1. Y2ScGaN4 (space group P2/m), on the lattice of Y2ScInN4: PET-OMAD-S+D3(BJ) (machine-learned potential) softest optical mode frequency at q = 0 (negative if unstable) -70.08 1/cm
2. orthorhombic Co6GeSi5 (space group Pmm2), -0.75% uniaxial deformation along [001]: CHGNet 0.3.0 (machine-learned potential) (remark: doubtful: it relaxed to a cell whose proportions differ from the given one's by over 8%) average volume per atom 11.9 Å³ per atom
3. hexagonal NbSeTe (space group P-6m2), P-6m2 configuration, 5% heteroatomic pairs: PBE+D3(BJ) enthalpy of formation -0.62 eV atom⁻¹
4. monoclinic GeMoSi5W2 (space group Cm), (001)-plane biaxial strain: +1%: DFT-PBEsol average volume per atom 13.8 Å³ per atom
5. alpha-silicon nitride, (0001)-plane biaxial strain: +0.5%: DFT-PBEsol theoretical E_gap 4.42 eV; vs experiment: unstrained Si3N4 (P31c): optical gap = 5.6 eV (powder, diffuse reflectance edge)
6. rhombohedral Co4RuSi10 (space group R-3m), +3% uniaxial deformation along [0001]: GFN1-xTB (tight binding) average volume per atom 14.4 Å³ per atom
7. orthorhombic CdSSeZn (space group Pmm2): GW (G0W0@PBE) theoretical direct band gap 1.620 eV; vs experiment: Cd0.5Zn0.5S0.5Se0.5 (wurtzite, P63mc): band gap = 2.45 eV (film, 300 K, optical transmission)
8. GaAlNP (space group Pmm2), +1% biaxial strain in the (001) plane: rSCAN (remark: doubtful: the gap is so narrow that the bands may be crossed or inverted) theoretical direct band gap 0.181 eV
9. H2ZnSiO4 (space group Pm): MACE-MPA-0 (machine-learned potential) softest optical mode frequency at q = 0 (negative if unstable) 143.3 1/cm
10. AgCu2Bi (space group F-43m): DFT-PBEsol enthalpy of formation 0.34 eV atom⁻¹
11. rhombohedral Cd3Hg3MgTe7 (space group R3m), (0001)-plane biaxial strain: +1%: DFT-PBEsol average volume per atom 34.7 Å³ per atom
12. LaSbTe (space group P4/nmm): PET-OMat-S (machine-learned potential) average volume per atom 31.4 Å³ per atom
13. rhombohedral Cd2SeTe (space group R3m): PBEsol+D3(BJ) (remark: without LO-TO splitting) highest phonon wavenumber at q = 0 (without LO–TO splitting) 186 1/cm
14. tetragonal Nb2S5 (space group I4/mmm), under 2 GPa: DFT (LDA) electronic density of states near the Fermi level (within about 0.2 eV) 0.429 states/eV per atom
15. tetragonal Bi2CoIrO6 (space group P4mm): DFT (r2SCAN) electronic density of states near the Fermi level (within about 0.2 eV) 0.387 states/eV per atom, near-EF spin polarization -70.74 %, largest on-site spin moment 2.702 μB
16. rhombohedral CO4Si (space group R-3m): HSE06@PBE theoretical E_gap 7.43 eV
17. rhombohedral tin triphosphide (space group R-3m), under 2 GPa: PET-MAD-S 1.6 (machine-learned potential) average volume per atom 20.1 Å³ per atom; vs experiment: SnP3 (R-3m) at ambient pressure: volume = 20.65 Å³/atom (diffraction)
18. tetragonal Ba2CuHgO4 (space group P4/mmm), (001)-plane biaxial strain: +1.5%: MACE-MPA-0 (machine-learned potential) (remark: without LO-TO splitting) highest phonon wavenumber at q = 0 (without LO–TO splitting) 587 1/cm
19. tetragonal BaO6SnTi2 (space group P4/mmm): revPBE (remark: doubtful: it includes the strain energy of another functional's geometry) enthalpy of formation -2.54 eV atom⁻¹
20. CuPt-ordered GaInSb2: optB86b-vdW (remark: doubtful: it includes the strain energy of another functional's geometry) total-energy difference E − E_Cm -72.40 meV/atom
21. tetragonal CuO2Sn (space group P4mm): optB88-vdW (remark: doubtful: it relaxed to a cell whose proportions differ from the given one's by over 8%) average volume per atom 15.4 Å³ per atom
22. tetragonal LaLuMgO4 (space group I4mm): MACE-MPA-0 (machine-learned potential) average volume per atom 12.7 Å³ per atom
23. layered lithium cobalt oxide: vdW-DF-cx average volume per atom 8.1 Å³ per atom; vs experiment: volume = 8.04 Å³/atom (298 K, diffraction)
24. Cu3Sn (space group P-3m1), at 2 GPa: DFT (LDA) electronic density of states near the Fermi level (within about 0.2 eV) 0.336 states/eV per atom